DFT results

Within r²SCAN, monoclinic Na6ZnGe2 [#12] is found to have a magnetic moment of 0.00 μB/atom.

tetragonal K2Ir4BP3 [#99] was studied in PBEsol, where its volume equals 19.1 Å³/atom.

tetradymite (Bi2Te2S) [R-3m] was studied in r²SCAN+D4, where its formation energy equals -0.34 eV/atom.

tetragonal SrSnAs [#129] was studied in PBEsol, where its phonon-limited resistivity at 300 K along the best direction equals 32.09 μΩ cm, its ratio of the highest to the lowest resistivity by direction equals 3.50, its phonon-limited resistivity at 77 K by Ziman's formula equals 9.26 μΩ cm, its rise of the phonon-limited resistivity with temperature at 300 K equals 0.34 % per K, its Drude lifetime of the electrons at 300 K equals 7.2 fs and its plasma energy in PBEsol equals 4.03 eV.

cubic CaYMg2 [#225] was studied in r²SCAN, where its formation energy equals -0.08 eV/atom.

Within HSE06+D3, Ag2HgGa2Te5 [Cm] is found to have a calculated least direct gap of 0.45 eV, a density of 6.59 g/cm³ and an energy above competing phases of 25 meV/atom.

monoclinic silver niobate [#12] was studied in r²SCAN, where its volume equals 14.9 Å³/atom. Experimentally, AgNbO3 (Pbcm) has a volume of 12.15 Å³/atom (292 K, diffraction).

Within r²SCAN, cubic La6Pd13Cd4 [#229] is found to have a mean linear thermal expansion at 300 K in the full quasi-harmonic approximation by r2SCAN of 14.7 10⁻⁶/K and a share of the positive part of the expansion at 300 K that modes with a negative Grüneisen parameter cancel, by r2SCAN of 0.0 %.

Bi2O2(C4O4) [C2/m] was studied in r²SCAN+rVV10, where its density equals 5.74 g/cm³, its energy above competing phases equals 274 meV/atom and its cohesive energy equals 5.32 eV/atom.

Within HSE06, orthorhombic MgZn2O3 [#36] is found to have a volume of 11.9 Å³/atom.

Within r²SCAN, rhombohedral Cu2ScInO4 [#166] is found to have a formation energy of -1.96 eV/atom.

Within r²SCAN+rVV10, rhombohedral In13N3 [#160] (wavelength: 633, thickness: 10) is found to have a yellowness b* of 3, a chroma C* of 3, a share of sunlight that a flat surface absorbs of 18 %, a transmittance of daylight through a film 10 nm thick of 21 %, a width of the hyperbolic range of photon energy of 0.30 eV and a contrast of the reflectance between polarisations at 633 nm of 7 points.

Within Boltzmann equation in PET-MAD, on a structure that the potential relaxed and DFT didn't, orthorhombic K2Li3InSe4 [#26] (temperature: 300) is found to have a mean lattice thermal conductivity at 300 K by the Boltzmann equation in a learned potential of 0.92 W/(m K), a lattice thermal conductivity in its best direction at 300 K by the Boltzmann equation in a learned potential of 1.14 W/(m K), a lattice thermal conductivity in its worst direction at 300 K by the Boltzmann equation in a learned potential of 0.65 W/(m K), a ratio of the best direction's lattice thermal conductivity to the worst's at 300 K by the Boltzmann equation in a learned potential of 1.76, a mean lattice thermal conductivity with one isotope of each element at 300 K by the Boltzmann equation in a learned potential of 0.92 W/(m K) and a mean width of the phonons, as a share of their frequency, at 300 K by the Boltzmann equation in a learned potential of 3.0 %.

monoclinic molybdenum trioxide [#8] was studied in r²SCAN+D4, where its formation energy equals -1.99 eV/atom. When MoO3 (MoO3 type, Pnma) is measured, the formation enthalpy is -745.6 kJ/mol (298 K).

cubic NaSrGaH6 [#216] was studied in HSE06, where its calculated band gap equals 2.40 eV.

delafossite copper indium oxide was studied in r²SCAN, where its density equals 6.39 g/cm³, its energy above competing phases equals 21 meV/atom and its cohesive energy equals 4.32 eV/atom.

Within r²SCAN+rVV10, orthorhombic Sr2PtGaGe2 [#44] is found to have a formation energy of -0.77 eV/atom.

Within r²SCAN, of the electrons alone, at long wavelengths, monoclinic Sb(TeO3)F [#4] is found to have a birefringence of 0.146 and a refractive index of 2.057.

orthorhombic SrLuCuTe3 [#63] was studied in r²SCAN+rVV10, where its calculated Kane energy of the transition across the least direct gap equals 0.04 eV.

Within Boltzmann equation in PET-OMat, on a structure that the potential relaxed and DFT didn't, tetragonal AgIn5Te8 [#111] (temperature: 300) is found to have a mean lattice thermal conductivity at 300 K by the Boltzmann equation in a learned potential of 1.34 W/(m K), a lattice thermal conductivity in its best direction at 300 K by the Boltzmann equation in a learned potential of 1.59 W/(m K), a lattice thermal conductivity in its worst direction at 300 K by the Boltzmann equation in a learned potential of 0.84 W/(m K), a ratio of the best direction's lattice thermal conductivity to the worst's at 300 K by the Boltzmann equation in a learned potential of 1.90, a mean lattice thermal conductivity with one isotope of each element at 300 K by the Boltzmann equation in a learned potential of 1.35 W/(m K) and a mean width of the phonons, as a share of their frequency, at 300 K by the Boltzmann equation in a learned potential of 2.0 %. In the lab, AgIn5Te8 (P-42m) shows a thermal conductivity of 1.08 W/(m K) (polycrystal, 295 K, laser flash).

Within r²SCAN+rVV10, rhombohedral Ti6C3O4 [#166] is found to have a formation energy of -2.09 eV/atom.

YGaSe3 [Cmc21] was studied in a calculation of effective masses (r²SCAN on HSE06+D3's structure, without spin-orbit coupling), where its distance from the holes' edge to the other spin's equals 0.00 eV.

cubic TaPtAl [#216] was studied in HSE06, where its magnetic moment equals 0.00 μB/atom.

tetragonal lanthanum diselenide [#129] was studied in r²SCAN+rVV10, where its volume equals 25.6 Å³/atom.

tetragonal ordered Hf0.5Zr0.5O2 [#119] was studied in r²SCAN (remark: without LO-TO splitting), where its highest zone-center phonon equals 637 cm-1.

rhombohedral AgHg2SbF6 [#148] was studied in r²SCAN+rVV10, where its volume equals 15.5 Å³/atom.

Within r²SCAN+rVV10, hexagonal HfTaB4 [#191] is found to have a share of sunlight that a flat surface absorbs of 34 %, a plasmonic quality −ε1/ε2 at 633 nm of 0.46, a reflectance at 633 nm of 61 % and a contrast of the reflectance between polarisations at 633 nm of 3 points.

boron oxide-II was studied in r²SCAN+rVV10 (remark: without LO-TO splitting), where its highest zone-center phonon equals 1257 cm-1.

orthorhombic hydrogen cyanide was studied in r²SCAN, where its magnetic moment equals 0.00 μB/atom.

Within r²SCAN, BaSrBe2Si2 [P-6m2] is found to have a formation energy of -0.27 eV/atom.

cubic RbTl2BSe3 [#198] was studied in r²SCAN+rVV10, where its formation energy equals -0.60 eV/atom.

monoclinic RbOH·H2O [#8] was studied in r²SCAN, where its static dielectric constant equals 7.3.